formula & space group & case & method & remark & result & measured \\
\hline
(001) intermetallic K$_{2}$MgAu$_{9}$ surface & Pmm2 & - & RPBE & relaxed again to a volume 8% larger than its try's & adsorption energy of OH by RPBE -0.07 eV; adsorption energy of CO by RPBE -0.57 eV; adsorption energy of OH less that of CO by RPBE 0.50 eV & - \\
Ba$_{8}$Ta$_{14}$WTcO$_{48}$ & C2 & - & r2SCAN meta-GGA & - & formation energy -3.15 eV/atom & - \\
(021) copper monoiodide surface & Cmcm & - & r²SCAN+rVV10 & perhaps lowered by a distortion & surface energy 0.16 J/m2 & - \\
Zr$_{15}$SbO$_{7}$N$_{17}$ & P1 & - & r2SCAN meta-GGA & - & calculated least direct gap 1.77 eV & - \\
cesium niobium oxide CsNb$_{2}$O$_{4}$ & Pmm2 & compare: mixture & PBEsol against the same mixture relaxed again & - & energy in PBEsol above the mixture of its competing phases -25 meV per atom & - \\
HfV11O18 & P1 & - & r2SCAN meta-GGA & - & formation energy -2.73 eV/atom & - \\
Ca$_{4}$Al$_{2}$As$_{2}$Se$_{3}$ & R-3m & - & r2SCAN meta-GGA & - & shear modulus 40 GPa; Young's modulus 96 GPa & - \\
RbTlLaYSe4 & P2/m & - & r²SCAN+rVV10 & - & shear modulus 24 GPa; Young's modulus 60 GPa & - \\
hexagonal cerous phosphate & - & - & r²SCAN+U & - & shear modulus 49 GPa; Young's modulus 125 GPa & CePO4 (P21/c): shear modulus 58 GPa (polycrystal), Young's modulus 150 GPa (polycrystal) \\
trirutile magnesium antimonate & - & - & r2SCAN meta-GGA & - & bulk modulus 187 GPa & - \\
yttrium zirconium arsenide YZrAs$_{2}$ & R-3m & - & r2SCAN meta-GGA & - & resistivity at 300 K of a square wire 8 nm wide in r2SCAN 46.1 μΩ cm & - \\
HfNb8WC8H2 & Cm & - & r2SCAN meta-GGA & - & formation energy -0.59 eV/atom & - \\